| compound | space group | case | method | remark | result | experiment |
|---|---|---|---|---|---|---|
| Hf2Zr2S3Se5 | #156 | ε_biax = +2% in the (0001) plane | LDA | doubtful: the gap is so narrow that the bands may be inverted | conduction-band effective mass 0.49 m0 | - |
| ZrSiO4 | #186 | ε_biax = +3% in the (0001) plane | rigid-ion Morse (force field) | - | atomic volume 24.9 A^3/atom | unstrained ZrSiO4 (I41/amd): volume = 10.94 Å³/atom (diffraction) |
| Ta2Ti2CN3 | Pmm2 | - | PET-MAD-S 1.6 (machine-learned potential) | - | ΔE_f -1.43 eV per atom | - |
| BC2P | Pmm2 | - | SevenNet-l3i5 (machine-learned potential) | doubtful: it relaxed to a cell whose proportions differ from the given one's by over 8% | G_VRH 156.5 GPa; VRH-averaged elastic modulus E 376.3 GPa; Poisson's ratio ν_H in the Hill approximation 0.202; empirically estimated Vickers hardness 23.63 GPa; longitudinal wave velocity of the polycrystalline aggregate 11.39 km s⁻¹; aggregate shear-wave velocity V_S 6.962 km s⁻¹ | - |
| Sr2ZrNbO6 | #123 | - | r²SCAN+rVV10 | - | atomic volume 13.6 A^3/atom | - |
| Mg2ZrTiO6 | #123 | - | PBE | - | ΔE_f -2.50 eV per atom | - |
| GaAl2BN4 | #156 | - | PBE0@PBE | - | theoretical VBM–CBM gap 5.50 eV | - |
| CaMgPt3O8 | #160 | - | SevenNet-0 (machine-learned potential) | - | G_VRH 32.59 GPa; VRH-averaged elastic modulus E 89.46 GPa; elastic modulus C11 204.1 GPa; elastic modulus C12 118.0 GPa; elastic modulus C13 74.67 GPa; elastic modulus C33 144.6 GPa | - |
| ZnN2H4Te | #4 | - | PBEsol | - | unit-cell parameter a 4.129 Å; cell length b 6.836 Å; c-axis length 7.378 Å; crystal density 3.642 g/cm³; ⟨d_NN⟩ 1.361 Å; β angle of the conventional unit cell 99.81 ° | a = 4.222, b = 6.906, c = 7.303 Å (powder, X-ray diffraction, on the paper's own axes) |
| SnW2SiO8 | #44 | - | PBEsol | - | theoretical VBM–CBM gap 0.00 eV | - |
| ordered Sn0.1Si0.9 | #82 | - | SevenNet-0 (machine-learned potential) | - | atomic volume 21.5 A^3/atom | - |
| Hf3S4Se2 | P-3m1 | -1% biaxial strain in the (0001) plane | LDA | - | atomic volume 21.1 A^3/atom | - |
| CsFeRhF6 | #74 | - | r2SCAN | - | net spin moment 0.45 μB/atom | - |
| ordered Sn0.5Ge0.5S | #31 | - | LDA | - | theoretical minimum direct energy gap 1.083 eV | - |
| GaAlNAs | #160 | ε = +1% along [0001], all other strain components zero | r2SCAN | - | DOS within ~0.2 eV of E_F 0.130 states/eV per atom | - |
| tetragonal Tl2Ba2CuO6 | - | ε_biax = -1.5% in the (100) plane | SCAN | doubtful | DOS within ~0.4 eV of E_F 0.117 states/eV per atom | - |
| In2TeO | R-3m | - | r2SCAN | - | ΔE_f -0.51 eV per atom | - |
| Cd8S4Se3Te | #6 | - | PBE | - | atomic volume 28.6 A^3/atom | - |
| TaTiRu3Co3 | #99 | ε_biax = -2% in the (001) plane | PBEsol | - | atomic volume 12.5 A^3/atom | - |
| GeSiN2O | #4 | ε_biax = +0.75% in the (100) plane | revPBE+D3(BJ)-ATM | - | conduction-band effective mass 0.43 m0 | - |
| Cu4NH | #215 | ε_biax = -1.2% in the (001) plane | PBEsol | - | atomic volume 10.6 A^3/atom | - |
| GeV7C7Sn | #156 | - | r2SCAN | doubtful: it includes the strain energy of another functional's geometry | ΔE_f 0.12 eV per atom | - |
| Hf3Nb3C4 | #156 | pressure: 4 GPa | PBEsol | - | atomic volume 13.6 A^3/atom | - |
| WMoS3Se | - | two-dimensional (2D) nanosheet, +1.6% in-plane uniaxial strain perpendicular to the shortest lattice vector | PBEsol | - | hole eff. mass (directional harmonic avg.) 0.498 m0; strain energy E_s 2.881 meV per atom; uniaxial membrane stress (negative in compression) 2.046 N/m | - |
| InBi | #129 | - | revPBE | - | atomic volume 31.7 A^3/atom | volume = 29.88 Å³/atom (diffraction) |
| ScRh6C2Te2 | #6 | - | PBE+rVV10L | - | theoretical VBM–CBM gap 0.00 eV | - |
| LiZn2O3 | #15 | uniaxial strain ε = -1.6% along [010] | r2SCAN | - | maximum first-shell bond length around lithium 2.179 Å | - |
| Ru2GeSi | P21 | +4.5% uniaxial strain along [100], other dimensions held | MACE-MPA-0 (machine-learned potential) | - | strain energy E_s 18.54 meV per atom; uniaxial stress (tension positive) 8.884 GPa | - |
| SbMnO3 | #107 | - | r²SCAN+rVV10 | - | net spin moment 0.00 μB/atom | - |
| WSe3 | #221 | - | r2SCAN | - | crystal density 5.893 g/cm³; ⟨d_NN⟩ 2.456 Å; unit-cell parameter a 4.913 Å; average Se-site bond length (2 nearest neighbors) 2.456 Å | - |
| Pb2SnO4 | #135 | - | LDA | - | theoretical minimum direct energy gap 2.053 eV | - |
| Sc2InGaS6 | P-6m2 | - | LDA | - | atomic volume 21.3 A^3/atom | - |